First-principles data

PET-OMat-S (machine-learned potential) gives FeCoZnSi (space group F-43m) a c11 of 119.6 GPa, a c12 of 153.5 GPa and a c44 of 67.80 GPa.
PBEsol predicts that a sheet of ZrSnSe4 has a mean density of states in a window of roughly ±0.2 eV centred on EF of 0.203 states/eV per atom.
r2SCAN predicts that LiMnF3 (space group P6322) has a largest local spin magnetic moment μ_spin of 4.620 Bohr magnetons.
PBE predicts that HfVS4 (space group P-3m1) (-1% isotropic strain within the (0001) plane) has a mean density of states in a window of roughly ±0.4 eV centred on EF of 0.373 states/eV per atom, a spin polarization near the Fermi level of 69.59 % and a largest local spin magnetic moment μ_spin of 1.334 Bohr magnetons.
MACE-MPA-0 (machine-learned potential) gives SrSi (space group Pnma) a volume per atom of 27.6 Å³ per atom. In the lab, SrSi (Cmcm) shows a volume of 27.64 Å³/atom (diffraction).
PET-OMAD-S (machine-learned potential) gives PdNiGe2 (space group P21/m) (+2% isotropic strain within the (001) plane) a volume per atom of 14.7 Å³ per atom.
PBE predicts that ScInN2 (space group P-1) (remark: doubtful) has a hole eff. mass (directional harmonic avg.) of 0.651 mₑ.
r2SCAN predicts that Cu2CrGeO5 (space group P4/nmm) has a magnetization M of 0.22 μB/atom.
PET-OMat-S (machine-learned potential) gives double perovskite Ba2ZnWO6 a volume per atom of 14.1 Å³ per atom. In the lab, it shows a volume of 13.37 Å³/atom (diffraction).
PBEsol predicts that ZrN (space group P63/mmc) has a crystallographic density Dx of 7.113 g/cm³, an average nearest-neighbor distance of 2.311 Å, a unit cell dimension a of 3.168 Å, a length of lattice vector c of 5.652 Å and an average distance from the Zr site to its 6 nearest neighbors of 2.311 Å. In the lab, ZrN (Fm-3m) shows a density of 7.29 g/cm³.
PBEsol gives In5GaN6 (space group P3m1) (-3% isotropic strain within the (0001) plane) a (0001) out-of-plane strain of 2.135 %.
LDA gives Pb2NbTiO6 (space group P4/mmm) a crystallographic density Dx of 8.747 g/cm³, an average nearest-neighbor distance of 2.114 Å, a unit cell dimension a of 3.955 Å, a length of lattice vector c of 7.903 Å and an average distance from the Nb site to its 6 nearest neighbors of 1.984 Å.